formula & symmetry & case & method & remark & result & lab value \\
\hline
trigonal ordered Hf$_{0.5}$Zr$_{0.5}$N & P-3m1 & P-3m1 order with 38% unlike pairs & PET-OMat-S (machine-learned potential) & - & S-wave velocity of the polycrystalline material 3.691 km s⁻¹; Debye temperature derived from elastic moduli 533.9 K & - \\
monoclinic ordered Hf$_{0.25}$Ti$_{0.75}$Si & Pm & - & DFT (PBE) & - & unit-cell parameter a 5.084 Å; b 3.685 Å; length of lattice vector c 6.649 Å; density 5.790 g cm⁻³; average nearest-neighbor distance ⟨d$_{NN}$⟩ 2.516 Å; conventional unit-cell parameter β 90.51 degrees & - \\
orthorhombic Al$_{6}$Mn & - & - & DFT (PBEsol) & - & density of states within about 0.4 eV of the Fermi energy 0.332 states/eV per atom & - \\
alpha-PbO2-type SnO2 & Pbcn & - & r2SCAN meta-GGA & - & V/N 11.9 A^3/atom & SnO2 (P42/mnm): volume 11.91 Å³/atom (diffraction) \\
orthorhombic InGaAlP$_{3}$ (indium gallium aluminum phosphide) & Imm2 & +3% biaxial strain in the (001) plane & PBE+D3(BJ) & - & hole effective mass (harmonic mean over directions) 0.244 m_0 & - \\
trigonal ordered SnS$_{0.25}$Se$_{1.75}$ & P3m1 & - & DFT-LDA & doubtful: it includes the strain energy of another functional's geometry & ΔH$_{f}$ -0.17 eV atom⁻¹ & - \\
orthorhombic In$_{2}$BSbAs$_{2}$ & Imm2 & -2.25% biaxial strain in the (001) plane & DFT-LDA & - & V/N 23.4 A^3/atom & - \\
monoclinic ZnCd$_{5}$SSe$_{5}$ & Pm & +1.2% uniaxial strain along [010] & DFT (PBE) & - & unit-cell parameter a 7.407 Å; b 4.333 Å; length of lattice vector c 10.53 Å; density 5.183 g cm⁻³; average nearest-neighbor distance ⟨d$_{NN}$⟩ 2.596 Å; d$_{min}$(Zn–first shell) 2.486 Å & - \\